Simulation summary

Task: estimate the PBEsol result for K2ScInI4Br2 (P-1).
Answer: energy of formation -1.4 eV per atom

Q: What does r2SCAN+D3(BJ)-ATM give for distrontium silicate (Sr2SiO4) (Fddd) (remark: without LO-TO splitting)?
A: The top optical phonon is 907 cm⁻¹.

Q: What does r2SCAN+rVV10 give for WTiS2Se2 (R3m)?
A: The lowest optical phonon at the zone centre (negative if imaginary) is 24.48 cm⁻¹.

Q: What does AM05 give for Ti2IrSi2 (Immm)?
A: The energy of formation is -0.9 eV per atom.

Q: What does GW (G₀W₀@r2SCAN) give for Y2Sc2AlN5 (R3m)?
A: The theoretical band gap is 0.9 eV.

Q: What does PBEsol give for AlGa3P2Sb2 (C2) (under biaxial strain of -3% in the (100) plane)?
A: The energy relative to the unstrained cell is 15.15 meV/atom and the mean in-plane stress, positive in tension is -3.492 GPa.

Task: estimate the r²SCAN result for WNi3Zn2 (P4/mmm).
Answer: resistivity at 300 K 12 μΩ cm

Q: What does PET-OMAD-S+D3(BJ) (machine-learned potential) give for CuAu3I4 (P-43m)?
A: The shear modulus (Hill average) is 9.20 GPa, the Young's modulus (Hill average) is 26.15 GPa, the highest zone-centre vibration of the computed cell is 163.0 cm⁻¹, the energy of mixing from CuI and AuI in the F-43m structure is 2.841 meV/atom, the Poisson's ratio (Hill average) is 0.421 and the longitudinal speed of sound in a polycrystal is 2.881 km/s.

Task: estimate the r²SCAN result for Pt5Au4 (I4/mmm).
Answer: density of states within about 0.4 eV of the Fermi level 0.816 states/eV per atom

Task: estimate the r²SCAN result for InB4N5 (Imm2).
Answer: bulk modulus 306 GPa

Q: What does DD-r2SCANH give for KTl2InBr4 (P2/m)?
A: The theoretical band gap is 3.3 eV.

Task: estimate the PBEsol result for Au3TaS4 (P-43m).
Answer: bulk modulus 42 GPa

Q: What does PBEsol give for HfZrCO (R3m)?
A: The energy of formation is -1.8 eV per atom.

Q: What does r²SCAN give for GaAl6As7 (I-4m2)?
A: The lowest optical phonon at the zone centre (negative if imaginary) is 56.20 cm⁻¹, the mean lattice thermal conductivity at 300 K is 50.48 W/(m K), the lattice thermal conductivity across the c axis at 300 K is 59.30 W/(m K) and the mean lattice thermal conductivity at 300 K with a single isotope of each element is 50.85 W/(m K).

Task: estimate the HSE06 result for NbTiRuC (P-6m2).
Answer: theoretical band gap 0.0 eV

Task: estimate the HSE06 result for Sc3Ag2Zn (P4/mmm) (at the lattice parameters of Sc3Ni2Zn).
Answer: lowest optical phonon at the zone centre (negative if imaginary) 105.0 cm⁻¹

Task: estimate the r²SCAN result for In3NAsSb (P3m1).
Answer: density of states within about 0.2 eV of the Fermi level 0.157 states/eV per atom, Drude plasma energy (mean over directions) 1.969 eV, Drude plasma energy (in the basal plane) 2.295 eV, resistivity times mean free path, ρλ (mean over directions) 74.83 10⁻¹⁶ Ω m² and resistivity times mean free path, ρλ (in the basal plane) 56.25 10⁻¹⁶ Ω m²

Task: estimate the mBEEF result for LaCuO3 (R-3c).
Answer: density of states within about 0.2 eV of the Fermi level 0.258 states/eV per atom

Task: estimate the SCAN+rVV10 result for LaInSi2 (P-3m1) (under biaxial strain of -4.5% in the (11-20) plane).
Answer: volume 22 Å³ per atom

Q: What does M06-HF give for tritin tetraoxide (Sn3O4) (P21/c)?
A: The theoretical smallest direct gap is 8.667 eV.

Q: What does HISS give for tin(II) oxide (SnO) (P63mc)?
A: The theoretical band gap is 1.4 eV.
Experimentally, SnO (P4/nmm) has a band gap of 0.7 eV (indirect, optical absorption).

Q: What does PBEsol give for wurtzite boron monophosphide?
A: The lowest optical phonon at the zone centre (negative if imaginary) is 209.6 cm⁻¹, the mean lattice thermal conductivity at 300 K is 430.7 W/(m K), the lattice thermal conductivity across the c axis at 300 K is 459.2 W/(m K), the lattice thermal conductivity along the c axis at 300 K is 373.8 W/(m K) and the mean lattice thermal conductivity at 300 K with a single isotope of each element is 470.0 W/(m K).
Experiment gives BP (F-43m) a thermal conductivity of 490 W/(m K) (295 K, time-domain thermoreflectance) and a thermal conductivity of 350 W/(m K) (300 K).

Task: estimate the PBEsol result for Sr3Al2MoO9 (P-3m1).
Answer: hole mass (harmonic mean over directions) 1.085 m_e, shear modulus (Hill average) 106.3 GPa, Young's modulus (Hill average) 264.0 GPa, elastic constant C11 328.1 GPa, elastic constant C12 101.1 GPa and elastic constant C13 84.12 GPa

Task: estimate the vdW-DF-cx result for Sr2Ir3Ge (R-3m).
Answer: theoretical band gap 0.0 eV

Task: estimate the SevenNet-l3i5 (machine-learned potential) result for ZrTiSi2 (Amm2).
Answer: volume 16 Å³ per atom

Task: estimate the HSE06 result for RuCu8 (I4/mmm).
Answer: volume 12 Å³ per atom

Q: What does HSEsol give for BaGa6 (P4/mmm)?
A: The density of states within about 0.2 eV of the Fermi level is 0.321 states/eV per atom.

Task: estimate the HSE06 result for NbAu3 (P4/nmm) (at the lattice parameters of VAu3).
Answer: density of states within about 0.2 eV of the Fermi level 0.456 states/eV per atom

Q: What does r²SCAN give for Li2CdSn (F-43m)?
A: The lowest optical phonon at the zone centre (negative if imaginary) is 126.5 cm⁻¹.

Q: What does DD-r2SCANH give for Mg2AgInSe4 (I-42m) (+1.5% biaxial strain in the (100) plane, other dimensions held)?
A: The theoretical band gap is 2.6 eV.

Task: estimate the PBEsol+U+D4 result for CaCu2SiO4 (I-42m) (remark: doubtful: it relaxed to a cell whose proportions differ from the given one's by over 8%).
Answer: hole mass (harmonic mean over directions) 1.708 m_e, shear modulus (Hill average) 29.79 GPa, Young's modulus (Hill average) 81.94 GPa, elastic constant C11 196.2 GPa and elastic constant C12 122.8 GPa

Q: What does PBEsol+D3 give for AgAuAl2O4 (P-6m2)?
A: The lowest optical phonon at the zone centre (negative if imaginary) is 27.71 cm⁻¹.